Task: estimate the r²SCAN result for Gd3AlC (Pm-3m) (-3.6% biaxial strain in the (001) plane).
Answer: volume 22.8 Å³/atom

Q: What does HISS+SOC give for InAl4Sb5 (I-4)?
A: The volume is 30.0 Å³/atom.

Task: estimate the PBEsol result for Mg2ScPd (F-43m).
Answer: volume 18.4 Å³/atom

Task: estimate the r²SCAN result for cubic MgAg2In (Fm-3m, No. 225).
Answer: volume 18.7 Å³/atom

Q: What does PBEsol give for orthorhombic Ba2CdO3 (Immm, No. 71)?
A: The volume is 18.3 Å³/atom.

Q: What does r2SCAN+D3(BJ)-ATM give for Rb2H2Te (C2/c) (+0.8% biaxial strain in the (100) plane)?
A: The volume is 30.6 Å³/atom.

Q: What does r2SCAN+D4 give for orthorhombic GaAl4As5 (Imm2, No. 44)?
A: The volume is 22.6 Å³/atom.

Q: What does PET-OMAD-S (machine-learned potential) give for tetragonal Mo2RuNi (P4/mmm, No. 123)?
A: The volume is 13.5 Å³/atom.

Q: What does r2SCAN+SOC give for hexagonal TiIr3 (P6_3/mmc, No. 194)?
A: The volume is 14.3 Å³/atom.
Measurements on TiIr3 (Pm-3m) find a volume of 14.21 Å³/atom (diffraction).

Q: What does PBEsol give for monoclinic Ga3Al2Bi3Sb2 (C2, No. 5) (biaxial ε_∥ = +2.4%, (001) plane)?
A: The volume is 31.4 Å³/atom.

Q: What does HSE06 give for monoclinic Sc2SnSe4 (C2/m, No. 12)?
A: The volume is 26.6 Å³/atom.

Task: estimate the r2SCAN+rVV10 result for ScHfRuCo (F-43m).
Answer: volume 15.7 Å³/atom